Simulation summary

MACE-MPA-0 (machine-learned potential) gives GaBAsSb (space group R3m) a volume of 21 Å^3/atom. PBE gives NaBiSe2 (space group R-3m) a volume of 28 Å^3/atom. r2SCAN predicts that B2 ruthenium monoaluminide ((001) in-plane biaxial strain of +2.4%) has a volume of 14 Å^3/atom. Experiment gives unstrained RuAl (Pm-3m) a volume of 13.39 Å³/atom (diffraction). PBEsol gives TiTaC2 (space group P4/mmm) a volume of 10 Å^3/atom. PET-MAD-S 1.6 (machine-learned potential) gives anti-NiAs-type niobium(III) nitride ((0001) in-plane biaxial strain of -2.4%) a volume of 10 Å^3/atom. As measured, unstrained NbN (P63/mmc) has a volume of 10.55 Å³/atom (diffraction). PBE predicts that hcp Mg (space group P63/mmc) has a volume of 24 Å^3/atom. In the lab, Mg (P63/mmc) shows a volume of 23.24 Å³/atom (diffraction). PBE predicts that K (space group Im-3m) (at 4 GPa) has a volume of 46 Å^3/atom. Experiment gives K (Im-3m) at ambient pressure a volume of 72.23 Å³/atom (78 K, diffraction). PBEsol predicts that rock salt rubidium bromide has a volume of 40 Å^3/atom. As measured, it has a volume of 40.65 Å³/atom (diffraction). SevenNet-l3i5+D3(BJ) (machine-learned potential) predicts that ordered In0.5Ga0.5N (space group P-4m2) ((110) in-plane biaxial strain of -2%) has a volume of 13 Å^3/atom. RPBE predicts that Hf2TiZrN4 (space group I-4m2) has a volume of 12 Å^3/atom. PBEsol gives zinc blende ZnSe (space group F-43m) a volume of 22 Å^3/atom. In experiments on it, the volume is 22.55 Å³/atom (diffraction). BLYP predicts that rock salt zirconium(IV) carbide (space group Fm-3m) ((001) in-plane biaxial strain of +1.5%) has a volume of 14 Å^3/atom. As measured, unstrained ZrC (Fm-3m) has a volume of 12.98 Å³/atom (298 K, diffraction). PET-OMAD-S (machine-learned potential) predicts that Ti2RuCu (space group P4mm) has a volume of 14 Å^3/atom. PBE+D4 predicts that zinc blende aluminium arsenide ((110) in-plane biaxial strain of -0.8%) has a volume of 23 Å^3/atom. When unstrained AlAs (F-43m) is measured, the volume is 22.67 Å³/atom (diffraction). PBEsol predicts that zinc-blende ZnS (space group F-43m) (-3% uniaxial strain along [001]) has a volume of 19 Å^3/atom. In experiments on unstrained ZnS (F-43m), the volume is 19.09 Å³/atom (diffraction). PBEsol predicts that theta-tantalum(III) nitride (space group P-6m2) has a volume of 11 Å^3/atom. Experimentally, TaN (P-6m2) has a volume of 10.78 Å³/atom (diffraction).